DFT results

Q: What does r2SCAN meta-GGA give for CaCo2BeB2 (space group Cmmm, No. 65)?
A: The formation energy is -0.1 eV per atom.

Task: estimate the r2SCAN+rVV10 result for Fr2CdSnTe4 (space group I-42m, No. 121).
Answer: magnetic moment 0.0 μB per atom

Q: What does HSE06 hybrid DFT give for HgSnSe2 (space group R-3m)?
A: The theoretical least direct gap is 0.85 eV.

Q: What does GGA-PBE give for BaMnCrF7 (space group Imma, No. 74)?
A: The density is 3.60 g/cm³, the cohesive energy is 4.71 eV/atom and the states at Fermi level is 0.10 per eV per atom.

Task: estimate the r2SCAN meta-GGA result for W3Mn3B4 (space group Amm2, No. 38).
Answer: volume 10 Å³ per atom

Q: What does r2SCAN+rVV10 give for Rb2SbBrCl4 (space group Cm, No. 8)?
A: The magnetic moment is 0.0 μB per atom.

Task: estimate the GGA-PBE result for MnCo (space group Pm-3m, No. 221).
Answer: formation energy 0.0 eV per atom

Task: estimate the r2SCAN meta-GGA result for Cu2GeSe3 (space group R3).
Answer: volume 22 Å³ per atom
In the lab, Cu2GeSe3 (Cc) shows a volume of 21.48 Å³/atom (293 K, diffraction).

Q: What does HSEsol give for defect chalcopyrite cadmium selenogallate?
A: The magnetic moment is 0.0 μB per atom.

Task: estimate the r2SCAN meta-GGA result for Mn3GaN3 (space group Cm, No. 8).
Answer: magnetic moment 0.0 μB per atom

Task: estimate the r2SCAN meta-GGA result for NaFe2CrS4 (space group P3m1, No. 156).
Answer: formation energy -0.9 eV per atom

Q: What does r2SCAN+rVV10 give for Rb2ScF5 (space group P4/mmm, No. 123)?
A: The shear modulus is 14 GPa and the Young's modulus is 35 GPa.